[PBEsol] HfTa₅C₆ (space group P3̄m1, no. 164), +1.2% uniaxial strain parallel to [0001]: lattice constant a = 3.150 Å, lattice constant c = 15.66 Å, density = 14.26 g/cm³, mean distance to the nearest neighbour = 2.231 Å, shortest distance from C to its first shell of neighbours = 2.224 Å, longest distance from C to its first shell of neighbours = 2.283 Å
[LDA] antifluorite Li2S (space group Fm-3m): mean electron mass = 0.40 m_e
[PBE] PtCoO₂ delafossite: lattice constant a = 2.853 Å, lattice constant c = 17.93 Å, density = 11.28 g/cm³, mean distance to the nearest neighbour = 1.939 Å; vs experiment: a = 2.82, c = 17.8 Å (delafossite)
[PBEsol] VN (space group P6̄m2, no. 187), lattice parameters set to TaN values (remark: doubtful): density of states within about 0.2 eV of the Fermi level = 0.181 states/eV per atom
[HSE06@PBE] Zn₄SnSiO₈ (space group I4̄, no. 82): calculated band gap = 3.62 eV
[PBE] CdZn₂O₃ (space group Cmc2₁, no. 36), under biaxial strain of -1% in the (001) plane: lattice constant a = 3.346 Å, lattice constant b = 17.65 Å, lattice constant c = 5.550 Å, density = 5.901 g/cm³, mean distance to the nearest neighbour = 2.028 Å, shortest distance from O to its first shell of neighbours = 1.979 Å
[PBEsol] Hf₅Zr₂C₇ (space group I4/mmm, no. 139): volume = 12.4 Å³/atom
[PBE] TiVSi₂ (space group Pmm2, no. 25), (010) biaxial strain, ε∥ = +2.4%, ε⊥ = 0: density of states within about 0.4 eV of the Fermi level = 0.742 states/eV per atom, energy relative to the unstrained cell = 13.31 meV/atom, mean in-plane stress, positive in tension = 6.291 GPa
[PET-OMat-S (machine-learned potential)] BaHfPCl (space group R3m, no. 160): energy of formation = -1.21 eV/atom
[PBE+D3(BJ)] TiMoS₄ (space group P6̄m2, no. 187): energy of formation = -1.13 eV/atom
[PBEsol] Pb₂GeSiO₈ (space group Cmm2, no. 35), lattice parameters set to Sn₂GeSiO₈ values: mean distance to the nearest neighbour = 1.845 Å, mean distance from the Pb site to its 6 nearest neighbours = 2.092 Å
[PET-OMat-S (machine-learned potential)] wurtzite CdO, under biaxial strain of -1% in the (112̄0) plane: volume = 17.0 Å³/atom; vs experiment: unstrained CdO (Fm-3m): volume 12.95 Å³/atom (diffraction)
[WC] beta-Li₃AsO₄, under biaxial strain of +0.5% in the (001) plane: calculated smallest direct gap = 4.222 eV
[PBE+D3(BJ)] HfTiSSe₃ (space group P3m1, no. 156): volume = 21.8 Å³/atom
[PBEsol] delta-Ni₅Ga₃, +2% uniaxial strain parallel to [001]: volume = 11.5 Å³/atom; vs experiment: unstrained Ni5Ga3 (Cmmm): volume 11.92 Å³/atom (diffraction)
[PBEsol] α-SnSe (space group Pnma, no. 62), (100) biaxial strain, ε∥ = +2.4%, ε⊥ = 0: mean electron mass = 0.18 m_e
[LDA] half-Heusler TiPtGe: volume = 17.0 Å³/atom
[optB86b-vdW] ScGa₃O₆ (space group Cm, no. 8) (remark: doubtful: it includes the strain energy of another functional's geometry): energy of formation = -2.41 eV/atom
[PBEsol] InBiSb₂ (space group P4̄m2, no. 115), lattice parameters set to InAuSb₂ values: density of states within about 0.2 eV of the Fermi level = 0.308 states/eV per atom, mean Fermi velocity = 4.909 10⁵ m/s
[PET-OMAD-S (machine-learned potential)] ordered ZnS₀.₇₅Se₀.₂₅ (space group P3m1, no. 156), under biaxial strain of +0.5% in the (0001) plane: volume = 20.1 Å³/atom
[PBE+D3(BJ)] CuGaCl4 (space group P2/m): bulk modulus = 22 GPa
[PBEsol] Cd2SSe (space group C2/m), on the lattice of Mn2SSe (remark: doubtful): density of states within about 0.4 eV of the Fermi level = 0.128 states/eV per atom
[PBE] Sc4In3N7 (space group R3m): volume = 12.2 Å³/atom
[rigid-ion Morse (force field)] wurtzite MgO (space group P6₃mc, no. 186), -0.8% uniaxial strain parallel to [11̄00] (remark: without LO-TO splitting): top optical phonon = 613 cm-1; vs experiment: unstrained MgO (rocksalt, Fm-3m): highest zone-centre phonon 396.5 cm⁻¹ (single crystal, 295 K, infrared reflectance)